We ran r2SCAN+rVV10 on tetragonal Ba₃CoO₅ (I4/mcm) and found that its V/N is 16.9 Å³ per atom.
When rocksalt CsH is calculated with r²SCAN, the V/N is 32.5 Å³ per atom. Experimentally, it has a volume of 32.40 Å³/atom (diffraction).